First-principles data

Task: estimate the MACE-MPA-0 (machine-learned potential) result for the Ba-Pd compound Ba4Pd (space group Pm-3m).
Answer: GH 6.90 GPa, modulus of elasticity (Hill average) 17.98 GPa, single-crystal elastic constant C11 27.45 GPa, single-crystal elastic constant C12 9.09 GPa, single-crystal elastic constant C44 5.69 GPa and polycrystalline Poisson's ratio ν (Hill average) 0.303

Task: estimate the TPSS result for Hf2FeN (hafnium iron nitride) (space group R-3m).
Answer: net spin moment 0.30 μ_B/atom

Q: What does DFT (PBEsol) give for BiNi2GaO6 (bismuth nickel gallium oxide) (space group R3) ((11-20) in-plane biaxial strain of -2.4%)?
A: The volume per atom is 10.2 Å3/atom.

Q: What does PET-OMat-S (machine-learned potential) give for La4AlGa3O12 (space group P-1)?
A: The bulk elastic modulus is 158 GPa.

Task: estimate the AM05 result for Ni5GaP (nickel gallium phosphide) (space group P4/mmm) ((100) in-plane biaxial strain of +0.8%).
Answer: D(E) averaged from about 0.2 eV below to about 0.2 eV above EF 0.186 states/eV per atom

Task: estimate the PBEsol+DMFT result for Ni3HgAlGa (space group Pmmm) (-1% biaxial strain in the (001) plane).
Answer: maximum dynamically screened moment of a d shell in the paramagnetic state 0.065 μB, max. instantaneous d moment 0.946 μB and quasi-particle mass in units of the bare band mass 1.235

Q: What does r2SCAN meta-GGA give for NiAs-type magnesium telluride (space group P63/mmc) (-1% uniaxial strain parallel to [11-20])?
A: The volume per atom is 26.1 Å3/atom.
Experiment gives unstrained MgTe (P63mc) a volume of 33.00 Å³/atom (diffraction).

Q: What does HSE06 hybrid DFT give for RbIn2TiCl6 (rubidium indium titanium chloride) (space group R3) ((0001) in-plane biaxial strain of -0.75%) (remark: doubtful: the run may have ended in a false, metastable or unconverged electronic or spin state)?
A: The computed E_gap is 0.00 eV.

Task: estimate the Hartree-Fock result for Li2CuSbS4 (space group Pc) ((001) in-plane biaxial strain of +1%).
Answer: median of the optical transition energies 14.19 eV

Task: estimate the HSE06+D3 result for In4Ga2Te3Se3 (space group P3m1) (-2.4% biaxial strain in the (0001) plane).
Answer: computed smallest direct gap 1.368 eV, elastic strain energy 9.892 meV atom⁻¹ and mean in-plane stress σ∥ (positive = tensile) -2.214 GPa

Q: What does DFT (PBEsol) give for Cs2KRbSe6 (cesium potassium rubidium selenide) (space group Cm)?
A: The computed smallest direct gap is 0.935 eV.

Task: estimate the r2SCAN meta-GGA result for Cs2NaLi2Br5 (cesium sodium lithium bromide) (space group P1) (-3% uniaxial strain parallel to [100]).
Answer: CBM effective mass 0.39 m0

Q: What does CHGNet 0.3.0 (machine-learned potential) give for NaRuBiSbO6 (space group R3) ((0001) in-plane biaxial strain of +1.2%)?
A: The elastic strain energy is 1.647 meV atom⁻¹ and the mean in-plane stress σ∥ (positive = tensile) is 1.761 GPa.

Q: What does PET-OMat-S (machine-learned potential) give for HfMnRhRu (space group P-42m)?
A: The E_f is -0.47 eV/atom.

Task: estimate the PBEsol+DMFT result for the Al-Pt-Mn compound Al5Pt4Mn (space group P4/mmm).
Answer: maximum dynamically screened moment of a d shell in the paramagnetic state 2.096 μB and max. instantaneous d moment 2.650 μB

Task: estimate the r2SCAN meta-GGA result for Pt2Ge2SSe3 (space group I4/mmm) (external pressure of 4 GPa).
Answer: volume per atom 18.1 Å3/atom

Q: What does SevenNet-0 (machine-learned potential) give for the Ni-Ag-Cu-Au compound Ni3AgCu2Au2 (space group R3m)?
A: The E_f is 0.11 eV/atom.

Q: What does PET-OMat-S (machine-learned potential) give for Zr2WGe6 (space group C222)?
A: The volume per atom is 17.3 Å3/atom.

Task: estimate the PBEsol+SOC result for BaMoF6 (space group R-3).
Answer: net spin moment 0.25 μ_B/atom

Q: What does HSE06 hybrid DFT give for FeIn3 (space group P42/mnm) (remark: doubtful: a missing or small moment may come from starting with too little spin, or none)?
A: The volume per atom is 20.6 Å3/atom.

Task: estimate the HSEsol result for SrLaPt2P2 (strontium lanthanum platinum phosphide) (space group P-3m1) ((0001) in-plane biaxial strain of -1%).
Answer: D(E) averaged from about 0.2 eV below to about 0.2 eV above EF 0.158 states/eV per atom

Q: What does PET-OMat-S (machine-learned potential) give for SrCo3V4O12 (strontium cobalt vanadium oxide) (space group Im-3)?
A: The volume per atom is 10.4 Å3/atom.

Q: What does DFT (PBEsol) give for m-hafnium oxide (-2.25% (001) biaxial strain, out-of-plane dimension fixed)?
A: The mean NN distance is 2.035 Å, the minimum first-shell distance around Hf is 2.006 Å and the largest Hf–ligand distance in the first coordination shell is 2.193 Å.

Q: What does DFT (PBEsol) give for Ta3VC4 (tantalum vanadium carbide) (space group Pm-3m) (-0.8% uniaxial strain parallel to [001])?
A: The D(E) averaged from about 0.2 eV below to about 0.2 eV above EF is 0.434 states/eV per atom, the elastic strain energy is 1.402 meV atom⁻¹ and the axial stress under uniaxial loading (tensile positive) is -5.108 GPa.

Q: What does DFT-LDA give for SnCdTe2 (tin cadmium telluride) (space group R3m)?
A: The computed E_gap is 0.36 eV.

Q: What does PBEsol+DMFT give for TaFeN4 (tantalum iron nitride) (space group P21212)?
A: The maximum dynamically screened moment of a d shell in the paramagnetic state is 0.637 μB, the max. instantaneous d moment is 1.678 μB and the quasi-particle mass in units of the bare band mass is 1.672.

Q: What does HSE06 hybrid DFT give for Mn3Sn (space group Fm-3m) (-4.5% uniaxial strain along [001]) (remark: not the ground state)?
A: The D(E) averaged from about 0.2 eV below to about 0.2 eV above EF is 0.554 states/eV per atom, the degree of spin polarisation around EF is -65.58 % and the maximum atom-resolved spin moment is 4.315 μB.
As measured, unstrained Mn3Sn (phase not stated) has an ordered moment of 3 μB (for Mn, approximate, non-collinear 120 degree order).

Q: What does EAM (force field) give for purple plague (AuAl2) (+1.5% shear deformation between [001] and [110])?
A: The elastic strain energy is -0.502 meV atom⁻¹ and the shearing stress (τ) is -0.538 GPa.

Q: What does DFT (PBEsol) give for LaScOS2 (space group P4/nmm)?
A: The E_f is -2.52 eV/atom.

Q: What does vdW-DF3-opt2 give for Ba2AuN (barium gold nitride) (space group Cmcm) ((001) in-plane biaxial strain of +2%)?
A: The computed E_gap is 0.00 eV.

Q: What does HSE06+D3(BJ) give for TiSnTaTe6 (titanium tin tantalum telluride) (space group P3m1)?
A: The volume per atom is 26.3 Å3/atom.

Task: estimate the HISS result for InGa2BSb4 (space group R3m) (at 4 GPa).
Answer: D(E) averaged from about 0.2 eV below to about 0.2 eV above EF 0.026 states/eV per atom